Calculated properties

DFT-PBEsol predicts that HfZrTi2Ge4 (space group Pmm2) (1 + 1 superlattice) has a V/N of 17 A^3/atom. PW91 gives AlGaAs2 (space group No. 156) (m/n superlattice, m = 3, n = 3) a V/N of 24 A^3/atom. DFT (LDA) gives lanthanum digermanide (space group No. 191) a V/N of 23 A^3/atom. DFT (LDA) predicts that 2H-tungsten diselenide has a V/N of 19 A^3/atom. As measured, it has a volume of 20.15 Å³/atom (diffraction). DFT-PBE predicts that BInP2 (space group No. 115) has a V/N of 18 A^3/atom. SevenNet-0 (machine-learned potential) gives PdCo2Pt (space group C2/m) a V/N of 13 A^3/atom. PET-OMat-S (machine-learned potential) predicts that SrMgZnN2 (space group P2/c) (2 + 2 superlattice) has a V/N of 14 A^3/atom. SevenNet-l3i5 (machine-learned potential) predicts that strontium magnesium fluoride (space group No. 123) has a V/N of 14 A^3/atom. In the lab, SrMgF4 (P21) shows a volume of 13.31 Å³/atom (298 K, diffraction). DFT-r2SCAN gives Ni2SnBi (space group No. 164) (m/n superlattice, m = 4, n = 4) a V/N of 18 A^3/atom. DFT-PBEsol predicts that CdHgSe2 (space group No. 156) has a V/N of 29 A^3/atom. DFT-PBEsol gives GaAlAsP (space group No. 7) (m/n superlattice, m = 2, n = 2) a V/N of 21 A^3/atom. DFT-PBE gives zinc blende SiGe (space group No. 216) (m/n superlattice, m = 1, n = 1) a V/N of 22 A^3/atom. DFT-PBEsol predicts that ZrWN2 (space group No. 187) (m/n superlattice, m = 4, n = 4) has a V/N of 11 A^3/atom. DFT-PBE predicts that cadmium selenate (space group No. 63) has a V/N of 15 A^3/atom. PET-MAD-S 1.6+D3(BJ) (machine-learned potential) gives cubic BaTiO3 (space group Pm-3m) a V/N of 13 A^3/atom. Experiment gives it a volume of 13.61 Å³/atom (diffraction). revPBE predicts that CaPbCl4 (space group No. 166) (m/n superlattice, m = 1, n = 1) has a V/N of 29 A^3/atom. DFT-PBE predicts that Pb2STe (space group Pm) has a V/N of 33 A^3/atom. SevenNet-0 (machine-learned potential) gives MgCdZn2O4 (space group No. 156) (m/n superlattice, m = 2, n = 2) a V/N of 13 A^3/atom. SevenNet-l3i5 (machine-learned potential) gives RuCoZnGe (space group No. 216) a V/N of 13 A^3/atom. DFT-PBEsol predicts that Cs2Pb2Br3Cl3 (space group R-3m) (2 + 2 superlattice) has a V/N of 38 A^3/atom. DFT-r2SCAN predicts that Mo6AlIr (space group No. 115) (m/n superlattice, m = 2, n = 2) has a V/N of 15 A^3/atom. DFT-PBEsol gives nickel monoboride (space group No. 62) a V/N of 8 A^3/atom. As measured, NiB (Cmcm) has a volume of 8.02 Å³/atom (diffraction). PET-OMat-S (machine-learned potential) predicts that LiB (space group P63/mmc) has a V/N of 11 A^3/atom. DFT-PBEsol gives Fe4CoNiPt2 (space group Pmmm) (2 + 2 superlattice) a V/N of 12 A^3/atom. PET-MAD-S 1.6 (machine-learned potential) gives alpha-ThSi2-type lanthanum disilicide a V/N of 22 A^3/atom. vdW-DF-cx predicts that Hf2Zr2CN3 (space group No. 12) (m/n superlattice, m = 2, n = 2) has a V/N of 12 A^3/atom. Stillinger-Weber (force field) predicts that Hg2Zn2SeSTe2 (space group No. 156) (m/n superlattice, m = 1, n = 1) has a V/N of 27 A^3/atom. MEAM (force field) predicts that MnFeCoNi2 (space group No. 6) (m/n superlattice, m = 1, n = 1) has a V/N of 11 A^3/atom. PET-OMAD-S (machine-learned potential) predicts that In2AlGaSb2As2 (space group Pm) (1 + 1 superlattice) has a V/N of 28 A^3/atom. CHGNet 0.3.0 (machine-learned potential) predicts that wurtzite cadmium sulphide (space group No. 186) has a V/N of 26 A^3/atom. As measured, it has a volume of 25.12 Å³/atom (diffraction). DFT-r2SCAN gives Cd2Sn2SSe2Te (space group No. 25) (m/n superlattice, m = 4, n = 4) a V/N of 26 A^3/atom. DFT (LDA) gives Ni (space group Fm-3m) a V/N of 10 A^3/atom. Measurements on Ni (Fm-3m) find a volume of 10.94 Å³/atom (293 K, diffraction).